Simulation summary

AgInO in P-42m was studied in DFT (PBE) (remark: doubtful: it includes the strain energy of another functional's geometry), where its formation enthalpy equals -0.21 eV/atom. hcp Cu in P63/mmc (+1.5% biaxial strain in the (10-10) plane) was studied in LDA (VWN), where its computed band gap equals 0.00 eV. In experiments on unstrained Cu (Fm-3m), the band gap is 0 eV (a metal, no gap).